DFT results

| formula | space group | system | theory | remark | average volume per atom [Å3/atom] | measured |
|---|---|---|---|---|---|---|
| Co7Ti4Ge6 | Im-3m | at 6 GPa | MACE-MPA-0 (machine-learned potential) | - | 12.8 | - |
| MoTiSeS | P3m1 | -1.5% uniaxial strain along [11-20] | PET-OMAD-S (machine-learned potential) | - | 14.9 | - |
| HgCd5S3Te3 | P3m1 | - | Stillinger-Weber (force field) | - | 29.2 | - |
| In2GaTe4 | P3m1 | - | PBE+D3(BJ) | - | 33.0 | - |
| rhombohedral GeSe | R3m | - | PBEsol | - | 21.9 | GeSe (Pnma): volume = 22.57 Å³/atom (diffraction) |
| CrNb2WN4 | P-3m1 | - | SevenNet-0 (machine-learned potential) | not the ground state | 10.5 | - |
| rutile TiO2 | - | +2.4% biaxial strain in the (001) plane | PET-OMat-S (machine-learned potential) | - | 11.1 | unstrained TiO2 (P42/mnm): volume = 10.41 Å³/atom (diffraction) |
| W3TaSe8 | Imm2 | - | LDA | - | 19.9 | - |
| Pt3Gd | Pm-3m | - | r²SCAN | - | 17.5 | volume = 17.12 Å³/atom (diffraction) |
| alpha-AlF3 | - | - | PET-OMat-S (machine-learned potential) | - | 11.6 | volume = 10.92 Å³/atom (diffraction) |
| alpha-Al2O3 | R-3c | - | LDA | - | 8.3 | volume = 8.50 Å³/atom (diffraction) |
| NbVC2 | R-3m | - | PBEsol | - | 9.9 | - |